## Ta2WRu3 in Amm2
PET-MAD-S 1.6 (machine-learned potential) results
enthalpy of formation: -0.05 eV/atom

## Cu2CdSiSTe2Se in Cm
EV93 results
remark: doubtful
orientationally averaged effective hole mass (harmonic average): 0.381 m0

## Tl2SnZn2Te4 in C2/m
PBEsol+U results
mean atomic volume: 30.1 Å³/atom

## LuSc2Co3C6 in C2
r2SCAN+rVV10 results
enthalpy of formation: -0.43 eV/atom

## WRuNi2 in I4/mmm
r²SCAN results
product of resistivity and electron mean free path along the c direction: 8.783 10⁻¹⁶ Ω m²
total energy with respect to the I-4m2 structure: 36.99 meV atom⁻¹

## Hf2Ti3MoN6 in P-3m1
DFT-LDA results
remark: doubtful: it includes the strain energy of another functional's geometry
enthalpy of formation: -1.88 eV/atom

## Sc6Ni2RuIr3 in C2/m
r2SCAN+rVV10 results
mean atomic volume: 16.1 Å³/atom

## N2Te3O in Cc
rVV10 results
mean atomic volume: 20.7 Å³/atom

## ordered NaGaSe0.5Te1.5 in C2
r2SCAN+D3(BJ)+SOC results
electron effective mass m*: 0.24 m0

## AlAgCu2 in P2/m, on the lattice of NiAgCu2
MS0 results
DOS near E_F (about ±0.2 eV): 0.283 states/eV per atom
Fermi-surface average of v_F: 9.163 10⁵ m/s

## LuPd4In in F-43m
HSE results
lowest ω_opt(Γ) (< 0 if imaginary): -68.54 cm⁻¹

## ordered InAl0.75Ga0.25O3 in P-1
GGA-PBEsol results
Voigt–Reuss–Hill shear modulus: 101.1 GPa
Hill-averaged Young's modulus: 260.2 GPa
Poisson's ratio (Voigt–Reuss–Hill average): 0.287
longitudinal wave speed c_L in a polycrystal: 7.138 km/s
polycrystalline transverse sound velocity: 3.898 km/s

## Sr4AsBiO in I4mm
DFT-LDA results
computed E_gap: 1.06 eV

## Sr2Cd2SiGe in P4mm
GGA-PBEsol results
mean atomic volume: 25.1 Å³/atom

## ZnPSeS2 in P-1
r2SCAN+D3(BJ) results
max. Γ phonon freq. (computed cell): 564.1 cm⁻¹
mixing enthalpy with respect to R-3 ZnPS3 and R-3 ZnPSe3: 3.599 meV atom⁻¹

## Ag2CdVTe4 in I-42m
DFT-LDA results
remark: doubtful: it includes the strain energy of another functional's geometry
enthalpy of formation: -0.02 eV/atom

## YScO4 in Cm
r2SCAN+D3(BJ)-ATM results
remark: doubtful
electron effective mass m*: 1.70 m0

## La2AgCu3 in Pmm2
PET-OMat-S (machine-learned potential) results
lowest ω_opt(Γ) (< 0 if imaginary): 61.04 cm⁻¹

## BaLa2ZnO5 in I4/mcm
r²SCAN results
a-axis lattice constant: 6.904 Å
c lattice constant: 11.59 Å
density: 6.739 g/cc
mean NN distance: 2.212 Å
mean Ba–neighbor distance (10 nearest neighbors): 2.955 Å
observed: a = 6.91, c = 11.598 Å (tetragonal, x-ray powder Rietveld refinement)

## ordered Ge0.25Sn0.625Si0.125 in Cmm2, +3% biaxial strain in the (001) plane, other dimensions held
r²SCAN results
mean NN distance: 2.672 Å
min. Si–1NN distance: 2.679 Å
longest Si–neighbour distance in the first coordination sphere: 2.683 Å

## PbBi2ZrO6 in R3
MACE-MPA-0 (machine-learned potential) results
remark: without LO-TO splitting
highest optical phonon frequency at Γ: 551 cm⁻¹

## Al4NAs2Bi in I-4
GGA-PBEsol results
remark: without LO-TO splitting
highest optical phonon frequency at Γ: 544 cm⁻¹

## Sr2PtO4 in Cmmm
GGA-PBEsol results
orientationally averaged effective hole mass (harmonic average): 1.403 m0
Voigt–Reuss–Hill shear modulus: 44.11 GPa
Hill-averaged Young's modulus: 115.0 GPa
Poisson's ratio (Voigt–Reuss–Hill average): 0.303
longitudinal wave speed c_L in a polycrystal: 5.006 km/s

## BeCdO2 in I-42d, +1% uniaxial strain along [100]
MACE-MPA-0 (machine-learned potential) results
mean atomic volume: 10.8 Å³/atom